MgScIrGe (F-43m, #216) was studied in r²SCAN, where its hole effective mass mh* harmonically averaged over directions equals 0.373 mₑ. Ni2In-type MnPtGa was studied in GGA-PBEsol, where its density of states within about 0.2 eV of the Fermi energy equals 0.568 states/eV per atom, its spin polarization near EF equals -29.66 % and its maximum spin magnetic moment on a single atom equals 3.365 μ_B. ZrS₃ (P2₁/m, #11) (+3% uniaxial strain parallel to [010]) was studied in rVV10, where its lowest zone-centre optic mode frequency (negative when imaginary) equals 74.48 cm⁻¹. Within GGA-PBEsol, LuCuO2 (R-3m) (+1% biaxial strain in the (10-10) plane) is found to have an atomic volume of 14.5 Å³ per atom. In experiments on FeSi (P213), the Debye temperature is 680 K (single crystal, from elastic constants, from measured low-temperature elastic constants). ε-FeSi (P2₁3, #198) was studied in r²SCAN, where its polycrystalline transverse sound velocity equals 5.065 km s⁻¹ and its Debye temperature from elastic constants equals 757.7 K. ZrTi₂S₃Se₃ (P3m1, #156) was studied in r²SCAN+D3(BJ), where its heat of formation equals -1.53 eV per atom. Sr₂CaAl₃ (P4/mmm, #123) was studied in r²SCAN, where its ρλ product along [001] equals 19.40 10⁻¹⁶ Ω m². MgPbP2O8 (C2/m) was studied in r²SCAN+rVV10, where its me* equals 0.70 mₑ. Within SCAN, Be3Cd2STe4 (Cm) is found to have a computed Eg of 1.51 eV. FrCsAgGaF₆ (F-43m, #216) was studied in r²SCAN, where its me* equals 0.44 mₑ. CuHf₂Bi₃ (P-4m2, #115) was studied in PET-OMat-S (machine-learned potential), where its lowest zone-centre optic mode frequency (negative when imaginary) equals 48.33 cm⁻¹. Ba2CaMg6Sb6 (P-31m) was studied in GGA-PBEsol, where its average κL at room temperature equals 3.430 W/(m K), its lattice thermal conductivity perpendicular to the c axis at room temperature equals 3.479 W/(m K), its lattice contribution to the c-axis thermal conductivity at room temperature equals 3.334 W/(m K) and its average κL at room temperature (isotopically pure) equals 3.465 W/(m K). Within HSE06, Mg₃CdZn₄Te₈ (P3m1, #156) is found to have a computed lowest direct band-gap energy E_dir of 1.923 eV. As measured, unstrained KBe2BO3F2 (R32) has an optical gap of 9.7 eV (7 K, lowest). KBe₂BO₃F₂ (R32, #155) (under biaxial strain of -0.75% in the (10-10) plane) was studied in MN12-SX, where its computed Eg equals 7.74 eV. Within HISS, BaCaAu₂P₂ (P-3m1, #164) is found to have a computed Eg of 0.00 eV. SrPbV₂O₈ (P-3, #147) was studied in r²SCAN (remark: doubtful: two programs disagree under PBEsol), where its me* equals 5.87 mₑ. Within r²SCAN, HfTa₂N (P4/nmm, #129) (at 4 gigapascals) is found to have a volumetric strain of -1.706 %. MnAl2 (P4/mmm) was studied in r²SCAN+SOC, where its density of states within about 0.4 eV of the Fermi energy equals 0.483 states/eV per atom, its maximum spin magnetic moment on a single atom equals 2.269 μ_B and its largest orbital moment magnitude on any atom equals 0.005 μ_B. Within GGA-PBEsol, Ag₄CdN₂ (R-3m, #166) is found to have a heat of formation of 0.89 eV per atom. Zr₃Ti₃AgIn (R3, #146) was studied in SevenNet-l3i5 (machine-learned potential), where its bulk elastic modulus equals 98 GPa. Within PBEsol+SOC, CrGa (Cmcm, #63) is found to have a magnetization M of 0.41 μB/atom. Experiment gives unstrained NbIr3 (Pm-3m) a volume of 14.72 Å³/atom (diffraction). NbIr3 (Pm-3m) (+2% uniaxial strain along [110]) was studied in GGA-PBEsol, where its atomic volume equals 14.8 Å³ per atom. KBrF₆ (R-3m, #166) was studied in HSE06, where its heat of formation equals -1.44 eV per atom. Within AFQMC, BaSrO2 (P4/mmm) is found to have an atomisation energy per atom of 5.102 eV per atom. Within r²SCAN+SOC, Ta₅VCN₅ (P3m1, #156) is found to have an atomic volume of 10.5 Å³ per atom. In2PbBr2I2 (C2/m) (+2.4% biaxial strain in the (100) plane) was studied in GGA-PBEsol, where its lowest zone-centre optic mode frequency (negative when imaginary) equals 23.90 cm⁻¹, its relative permittivity εr (electronic contribution, averaged over directions) equals 7.056 and its n∞ (orientational average) equals 2.656. Within GGA-PBEsol, PoGa₂S₄ (I4/m, #87) is found to have a Debye temperature from elastic constants of 235.6 K. Na₂InGaH₄ (Amm2, #38) was studied in r²SCAN, where its lowest zone-centre optic mode frequency (negative when imaginary) equals -47.86 cm⁻¹. CaCl2-type PtO₂ (uniaxial strain ∥ [001]: -4.5%, transverse dimensions constant) was studied in SG4, where its lowest zone-centre optic mode frequency (negative when imaginary) equals 183.9 cm⁻¹. MoRhAg (Imm2, #44) was studied in r²SCAN, where its computed Eg equals 0.00 eV. PbGe7 (P-4m2) was studied in HSE06, where its single-crystal elastic constant C33 equals 107.3 GPa, its single-crystal elastic constant C44 equals 53.60 GPa, its ν_VRH equals 0.211, its aggregate compressional wave velocity VP equals 4.520 km s⁻¹, its polycrystalline transverse sound velocity equals 2.735 km s⁻¹ and its Debye temperature from elastic constants equals 308.0 K. Within GGA-PBEsol, Ta₂CO (P3m1, #156) is found to have a density of states within about 0.2 eV of the Fermi energy of 0.169 states/eV per atom, an avg. Fermi velocity vF of 3.355 10⁵ m/s, a VRH shear modulus G of 62.54 GPa, an E_Hill of 171.5 GPa, a single-crystal elastic constant C11 of 269.5 GPa and a single-crystal elastic constant C12 of 173.2 GPa.